First-principles data

SnNa2MgSe4 (C2/m, monoclinic); PBEsol (remark: doubtful: the gap is so narrow that the bands may be inverted); hole mass (harmonic mean over directions) 0.698 m_e
TaBiO4 (Cmmm, orthorhombic), fixed BiVO4 cell; HSEsol; calculated band gap 2.15 eV [experiment: unstrained TaBiO4 (P-1): band gap = 2.77 eV (powder, UV-visible diffuse reflectance)]